Simulation summary

GGA-PBE run on ordered Ta0.5Nb0.5N(1 0 0) slab in No. 44, film 4.4 angstroms in thickness finished: electron work function = 4.00 eV
r²SCAN run on rutile tin dioxide(0 0 1) slab in No. 136, film 8.0 angstroms in thickness finished: conduction band minimum below the vacuum level = 5.63 eV [expt.: SnO2 (P42/mnm): electron affinity = 4.8 eV]
HSE06@PBE run on hafnium oxide, film, in (100) orientation,, about 10 Å thick, with selenium in place of the outermost oxygen finished: ionization energy = 6.14 eV
GGA-PBEsol run on cubic gallium nitride(1 1 0) slab, film 11.1 angstroms in thickness finished: avg. NN distance r_NN = 1.913 Å, film thickness measured between the outermost atomic centers = 9.625 Å, minimum nearest-neighbour distance = 1.844 Å
LDA run on In2AlAs2Sb(1 0 0) slab in No. 44, film 8.5 angstroms in thickness finished: surface energy per unit area = 0.63 J/m2
GGA-PBE run on chromium(II) fluoride(0 0 1) slab in No. 14, film 9.4 angstroms in thickness finished: electron work function = 4.54 eV
GGA-PBEsol run on ScTaC2 in P63/mmc, neutral C vacancy, 32-atom cell finished: D(E) averaged from about 0.4 eV below to about 0.4 eV above E_F = 0.256 states/eV per atom
LAK run on NaSbO2 in C2/c, neutral Na vacancy, 32-atom cell, from the pure elements (remark: doubtful: it includes the strain energy of another functional's geometry) finished: E_f = 3.39 eV
GGA-PBEsol run on Sr3ZrTi2O9 in No. 147, bismuth dopant on a titanium site (Bi_Ti), substituted fraction x = 1/6 (remark: doubtful) finished: energy of substitution = 8.37 eV
r²SCAN run on δ-Pd2Al3 in No. 164, neutral aluminum-on-palladium antisite (Al_Pd), 30-atom supercell finished: D(E) averaged from about 0.4 eV below to about 0.4 eV above E_F = 0.201 states/eV per atom
GGA-PBE run on ordered Zr0.25Ti0.75O2 in No. 6, neutral oxygen vacancy (V_O) (site 8 of 8), 24-atom supercell, referenced to the pure elements (remark: doubtful: it includes the strain energy of another functional's geometry) finished: E_f = 5.32 eV
PBE+D3 run on Bi2Sb2S3TeSe2 in No. 6 finished: E_mix (ref. Bi2Sb2S3Se3 and Bi2Sb2S3Te3, both Cm) = 14.01 meV atom⁻¹
LDA run on Ni3Sn4 in C2/m, (001) surface, 9.9 Å film finished: D(E) averaged from about 0.2 eV below to about 0.2 eV above E_F = 0.562 states/eV per atom
HSE06@PBE run on Cd3Zn3Se2Te4 in No. 156, neutral selenium vacancy (V_Se) (next to 3 Cd and 1 Zn), 36-atom supercell finished: computed largest eigenvalue gap in the neighborhood of the Fermi level = 1.077 eV, computed gap between the highest occupied and lowest unoccupied levels = 1.077 eV
GGA-PBE run on ZrSi2N4 in No. 6, oxygen dopant on a nitrogen site (O_N) (site 3 of 8), x_O = 12.5% (remark: doubtful) finished: net spin magnetization integrated over the cell = 0.250 Bohr magnetons, largest atomic spin magnetic moment = 0.044 Bohr magnetons
vdW-DF-C09 run on wolframite-type manganese molybdate, indium dopant on a manganese site (In_Mn), substituted fraction x = 1/4 (remark: not the ground state; doubtful: it includes the strain energy of another functional's geometry) finished: energy of substitution = 0.70 eV
SevenNet-l3i5 (machine-learned potential) run on magnesium orthostannate(0 1 0) slab in No. 55, film 14.7 angstroms in thickness finished: surface energy per unit area = 0.87 J/m2
r²SCAN run on Ti3Co3Ge2Si in P3, neutral Ge vacancy (next to 6 Co and 3 Ti), 27-atom cell, from the pure elements finished: E_f = 2.73 eV
PET-OMat-S (machine-learned potential) run on hexagonal potassium antimonide(0001) slab, film 5.3 angstroms in thickness finished: surface energy per unit area = 0.17 J/m2
LDA run on TiCrC2 in R-3m, (11-20) surface, 8.8 Å film (remark: doubtful) finished: D(E) averaged from about 0.2 eV below to about 0.2 eV above E_F = 0.461 states/eV per atom
revPBE run on Sn4GeSeTe4 in No. 8, neutral tin vacancy (V_Sn) (site 3 of 4), 30-atom supercell finished: computed gap between the highest occupied and lowest unoccupied levels = 0.000 eV
r2SCAN+D3(BJ) run on β-GaS in P63/mmc finished: computed largest eigenvalue gap in the neighborhood of the Fermi level = 1.906 eV, computed gap between the highest occupied and lowest unoccupied levels = 1.906 eV [expt.: band gap = 2.5 eV]
GGA-PBEsol run on ordered Zr0.5Ti0.5Si2(0 1 0) slab in No. 38, film 3.6 angstroms in thickness finished: avg. NN distance r_NN = 2.441 Å, film thickness measured between the outermost atomic centers = 2.752 Å, minimum nearest-neighbour distance = 2.367 Å
GGA-PBEsol run on B3N2P in No. 156, silicon dopant on a phosphorus site (Si_P), substituted fraction x = 1/4 finished: energy of substitution = 1.14 eV
GGA-PBEsol run on Sc2In2AlN5 in No. 160, cobalt dopant on an aluminum site (Co_Al), substituted fraction x = 1/4 finished: energy of substitution = 3.09 eV
GGA-PBE run on BaSrOI2 in No. 46 finished: average nearest-neighbor distance around Ba (CN = 2) = 2.569 Å
HSE06+D3(BJ) run on zincblende aluminum arsenide in No. 216 finished: computed VBM–CBM gap = 2.18 eV [expt.: band gap = 2.16 eV (298 K)]
GGA-PBEsol run on silver copper sulfide(0 1 0) slab in No. 62, film 4.0 angstroms in thickness finished: computed VBM–CBM gap = 2.37 eV [expt.: bulk AgCuS (room-temperature orthorhombic (beta), Cmc21): band gap = 0.9 eV (optical diffuse reflectance)]
PET-OMat-S (machine-learned potential) run on ordered PbSe0.5Te0.5 in No. 166, neutral tellurium-on-lead antisite (Te_Pb) (next to 3 Se and 3 Te), 32-atom supercell, referenced to the pure elements finished: E_f = 1.78 eV
GGA-PBE run on zinc metasilicate in No. 155, neutral silicon vacancy (V_Si), 40-atom supercell finished: average outward relaxation of the first-neighbor shell around the defect = 0.246 Å, largest atomic shift in the host crystal = 0.329 Å
r2SCAN+rVV10 run on ordered MoSe1.5Te0.5 in No. 156, neutral selenium-on-molybdenum antisite (Se_Mo) (next to 6 Se), 24-atom supercell finished: computed largest eigenvalue gap in the neighborhood of the Fermi level = 0.341 eV, computed gap between the highest occupied and lowest unoccupied levels = 0.000 eV [expt.: MoSe1.5Te0.5 (alloy, P63/mmc): optical gap = 1.42 eV (1 layer, photoluminescence peak)]
GGA-PBEsol run on Al2SiO5 in Pnnm, Sn substituting for Al (6-fold site), 1 in 8 finished: energy of substitution = 6.20 eV